{"formula": "V3RuN", "sg": "Pm-3m", "xc": "r2SCAN", "V/N [Å³ per atom]": 12}
{"formula": "L12 NbZn3", "sg": "Pm-3m, cubic", "xc": "r2SCAN", "V/N [Å³ per atom]": 15, "expt.": "volume 15.22 Å³/atom (diffraction)"}
{"formula": "calcium stannate", "sg": "R3c, rhombohedral", "xc": "rigid-ion Morse (force field)", "V/N [Å³ per atom]": 13, "expt.": "CaSnO3 (Pm-3m): volume 10.97 Å³/atom (diffraction)"}
{"formula": "CsMgSb", "sg": "P4/nmm, tetragonal", "xc": "r2SCAN", "V/N [Å³ per atom]": 37}
{"formula": "ZnCdI4", "sg": "P2221, orthorhombic", "xc": "r2SCAN", "V/N [Å³ per atom]": 41}
{"formula": "Ge5Se6", "sg": "C2/m, monoclinic", "xc": "r2SCAN", "V/N [Å³ per atom]": 23}
{"formula": "LaTi2Ir3", "sg": "P4/mmm, tetragonal", "xc": "r2SCAN", "V/N [Å³ per atom]": 17}
{"formula": "LaTaSbO", "sg": "P4/nmm, tetragonal", "xc": "LDA", "V/N [Å³ per atom]": 20}